Computed values

* beta-strontium disilicide (space group I4$_{1}$/amd, no. 141): vdW-DF-cx V/N 22.6 Å³ per atom; vs experiment: volume = 22.63 Å³/atom (diffraction)
* hexagonal vanadium disilicide: PBEsol V/N 12.5 Å³ per atom; vs experiment: volume = 12.82 Å³/atom (diffraction)